DFT results

r2SCAN+D3(BJ) gives orthorhombic C4H10N2O2 in Pnma (biaxially strained by -0.8% in the (100) plane) an electron effective mass of 2.11 m0.
r2SCAN meta-GGA predicts that monoclinic FePSe in P2_1/c (-0.75% uniaxial strain parallel to [001]) (remark: doubtful: the gap is so narrow that the bands may be inverted) has a hole conductivity effective mass (directional harmonic mean) of 1.076 m0.
r2SCAN+rVV10 gives hexagonal TiMnInC in P6_3mc an electronic density of states near the Fermi level (within about 0.2 eV) of 0.452 states/eV per atom, a spin polarisation near the Fermi level of 26.99 % and a largest atomic spin magnetic moment of 3.128 μB.
DFT (PBEsol) gives orthorhombic Co2PtPd in Pmmm (in the Co2PtCu lattice) a mean nearest-neighbour distance of 2.530 Å and a mean bond length between the Pd site and its 12 nearest neighbours of 2.567 Å.
WC predicts that orthorhombic W2RuCo5 in Amm2 has an electronic density of states near the Fermi level (within about 0.2 eV) of 0.889 states/eV per atom.
PBE0 predicts that orthorhombic Rb2Ag2HfSe4 in C222 has an absorption edge at α = 10 μm⁻¹ of 4.282 eV, a reflectance R at λ = 589 nm of 14.33 %, a real part of the complex refractive index at 589 nm of 2.218, an absorption index k at 589 nm of 0.000, a real part of the complex refractive index at 193 nm of 2.042 and an absorption index k at 193 nm of 1.149.
DFT (PBEsol) gives trigonal GeHgS2 in P3m1 a lowest ω_opt(Γ) (< 0 if imaginary) of 16.42 1/cm.
EAM (force field) predicts that tetragonal Ta5Pd2 in I4/mmm (remark: without LO-TO splitting) has a highest phonon wavenumber at q = 0 (without LO–TO splitting) of 158 1/cm.
MACE-MPA-0 (machine-learned potential) gives monoclinic Ti6VAl5 in P2/m a lowest ω_opt(Γ) (< 0 if imaginary) of 110.0 1/cm.
PBEsol+DMFT gives CsVCl3 in P63/mmc (+1.5% biaxial strain in the (0001) plane) a largest long-lived d-shell local moment in the paramagnetic state of 2.914 μB and a largest unscreened (instantaneous) d-shell local moment of 3.005 μB.
Experiment gives WC (P-6m2) a volume of 10.38 Å³/atom (300 K, diffraction). DFT-LDA predicts that alpha-tungsten carbide has a volume of 10 Å^3/atom.
r2SCAN meta-GGA predicts that trigonal Pt3Ga2 in P-3m1 has a formation energy from the elements of -0.5 eV atom⁻¹.
DFT (PBEsol) gives orthorhombic CdSnZn2Te4 in Ama2 an energy relative to the ordered I-4 structure of 2.512 meV atom⁻¹.
r2SCAN meta-GGA predicts that L12 PtCu3 (-1.5% uniaxial strain parallel to [110]) (remark: doubtful) has an average Fermi velocity of 5.559 10⁵ m/s.
DFT-LDA predicts that ScAl3N4 in R3m has a calculated energy band gap of 2.9 eV.
HSE06 hybrid DFT predicts that rhombohedral Bi2RuAlO6 in R-3 has a calculated energy band gap of 0.0 eV.
DFT-LDA predicts that tetragonal BaYMn4P4 in P4/mmm (pressure: 6 GPa) has a net magnetic moment μ of 0.1 Bohr magnetons per atom.
PET-MAD-S 1.6 (machine-learned potential) predicts that triclinic Pb2Cd2SnSe5 in P-1 (pressure: 3 GPa) has a volume of 25 Å^3/atom.
DFT (PBEsol) predicts that tetragonal Y2CoNi4Si3 in P-4m2 (pressure: 2 GPa) has an a of 3.876 Å, a unit-cell parameter c of 9.442 Å, a density of 6.507 g/cm³, a mean nearest-neighbour distance of 2.417 Å, a shortest Si–X distance (X in the first shell) of 2.272 Å and a longest Si bond length in the first coordination shell of 2.295 Å.
HSE06 hybrid DFT predicts that monoclinic Ca4SbBr5 in C2/m (-1.5% uniaxial strain parallel to [010]) has a calculated lowest direct bandgap of 2.035 eV, a hole conductivity effective mass (directional harmonic mean) of 0.529 m0, a ΔE vs. the undeformed cell of 0.970 meV atom⁻¹ and a uniaxial stress (tension positive) of -0.613 GPa.
PET-OMat-S (machine-learned potential) predicts that MnFe14Si in Cmmm has a formation energy from the elements of -0.1 eV atom⁻¹.
HSE06 hybrid DFT predicts that Y2AsSb in R-3m has a calculated energy band gap of 0.0 eV.
r2SCAN meta-GGA gives Nb2TaVGe2 in Immm an electronic density of states near the Fermi level (within about 0.2 eV) of 0.570 states/eV per atom, a GH of 75.02 GPa, a Young's modulus (Voigt–Reuss–Hill average) of 198.8 GPa, an isotropic Poisson ratio (VRH) of 0.325, a longitudinal acoustic velocity (polycrystalline average) of 5.488 km s⁻¹ and a polycrystalline transverse sound velocity of 2.795 km s⁻¹.
r2SCAN meta-GGA predicts that tetragonal Ba2CuNi3P8 in P-4m2 (-3.6% uniaxial strain parallel to [110]) has a volume of 18 Å^3/atom.